crystal, symmetry, method, V/N [Å^3/atom], lab value
tin dioxide, Pnma, r²SCAN, 13, SnO2 (P42/mnm): volume 11.92 Å³/atom (diffraction)
O5 Ti1 Tl1 V1, P2_12_12_1, r2SCAN+U, 13, -
molybdenum trioxide, P-1, r²SCAN, 13, MoO3 (Pnma): volume 12.69 Å³/atom (diffraction)
Br1 Cl7 O4 Pd8, P1, r²SCAN, 20, -
Tl2Hg4AlBr4Cl5, P1, HSEsol, 33, -
Au2 In1 Li4 Sn1, P-4m2, r²SCAN, 17, -
Co3Te4, Fd-3m, r²SCAN, 22, -
K1 S3 U1, Pnma, r²SCAN, 27, -